DFT (PBE) predicts that a (0001) film of Pb (about 15 Å thick) has a lattice constant a of 3.506 Å, a ⟨dNN⟩ of 3.480 Å and a thickness between the outermost atoms of 11.70 Å.
PBE+D3(BJ) gives rhombohedral SnP2S6 (R3) a lattice constant a of 5.987 Å, a lattice parameter c of 19.15 Å, a theoretical density of 3.126 g/cm^3, a ⟨dNN⟩ of 2.094 Å and an avg. interlayer spacing of 6.384 Å. Experiment gives SnP2S6 (R3) a = 5.999, c = 19.424 Å (layered rhombohedral R3, hexagonal setting).
r2SCAN meta-GGA predicts that In at the Sn position (site 2 of 2) in hexagonal Sn2Au3Ag3 (P-6m2) (on 1 of 6 sublattice sites) has a lattice constant a of 6.082 Å, a lattice parameter c of 4.728 Å, an average distance from the dopant site to its 12 nearest neighbors of 2.977 Å and a relative change in volume per atom of -0.342 %.
PBE+D3(BJ) gives hexagonal WSeTe (P6_3mc) a lattice constant a of 3.388 Å and a lattice parameter c of 13.23 Å.